The (100) surface of MgSiO3 (C2/m) (10.3 Å film) was studied in DFT (PBEsol), where its average nearest-neighbour interatomic distance equals 1.774 Å, its vertical distance between the film's topmost and bottommost nuclei equals 9.232 Å and its shortest interatomic distance equals 1.625 Å.
Within hybrid DFT (HSE06), Tl4Se3S (Fmm2, no. 42) (remark: doubtful: it includes the strain energy of another functional's geometry) is found to have an excess enthalpy over a mechanical mixture of I4/mcm TlSe and I4/mcm TlS of 2.621 meV atom⁻¹.
Within DFT (PBEsol), a P_O center (next to 3 Sn) in hafnium tin oxide HfSnO4 (P-3m1, no. 164) (1 in every 16 substituted) is found to have a calculated maximum gap around the Fermi energy of 1.398 eV and a calculated occupied-unoccupied gap of 0.000 eV.
Within DFT (PBEsol), the (10-10) surface of CoNi (R-3m) (3.5 Å film) is found to have a surface energy γ of 2.76 J/m^2.
Within DFT (r2SCAN), the (11-20) surface of CuPt-ordered InGaP2 (R3m) (6.0 Å film) is found to have an E_vac − E_VBM of 5.53 eV.
Measurements on bulk PtCo (phase not stated) find a band gap of 0 eV (metallic, no gap). L10 PtCo(110) surface (7.6 Å slab) was studied in rVV10, where its calculated band gap equals 0.00 eV.
Within DFT (r2SCAN), a Si_B center (site 1 of 4) in GaAlB4N6 (Pm, no. 6) (1 in every 8 substituted) is found to have a calculated maximum gap around the Fermi energy of 1.145 eV and a calculated occupied-unoccupied gap of 0.299 eV.
Within DFT (PBE), the (100) facet of yttrium aluminum silicide Y2AlSi2 (Immm, no. 71) (6.1 Å slab) is found to have an average nearest-neighbour interatomic distance of 2.699 Å, a vertical distance between the film's topmost and bottommost nuclei of 4.170 Å and a shortest interatomic distance of 2.432 Å.
InSiGeNbO8 (I-4m2, no. 119) was studied in SevenNet-l3i5+D3(BJ) (machine-learned potential), where its B0 equals 202 GPa.
CoCu2 intermetallic (C2/m, no. 12) was studied in DFT (PBEsol), where its shortest interatomic distance equals 2.374 Å.
When SiO2 (phase not stated) is measured, the mean surface energy is 0.287 J/m² (surface free energy in vacuo). The (110) surface of SiO2 (I-4) (18.8 Å film) was studied in DFT (PBE), where its surface energy γ equals 1.58 J/m^2.
alpha-quartz germanium dioxide(0001) surface (P3221, no. 154) (5.8 Å slab) was studied in PBE0@PBE, where its E_vac − E_VBM equals 9.99 eV.
Within DFT (PBEsol), PdSeS (P21/c, no. 14) is found to have a mean atomic volume of 19.7 Å³/atom.
MgPb3I8 (P2/m) was studied in HSE06@PBE, where its calculated minimum direct band gap equals 3.170 eV.
In experiments on bulk Ni (Fm-3m), the band gap is 0 eV (a metal, no gap). The (311) surface of Ni (Fm-3m) (9.5 Å film) was studied in DFT (PBE), where its calculated band gap equals 0.00 eV.
A neutral Ga-on-Al antisite (next to 1 As and 3 P) in Al2Ga4P3As3 (P1) (36-atom cell, from the pure elements) was studied in DFT (r2SCAN), where its defect formation enthalpy ΔHf equals 0.42 eV.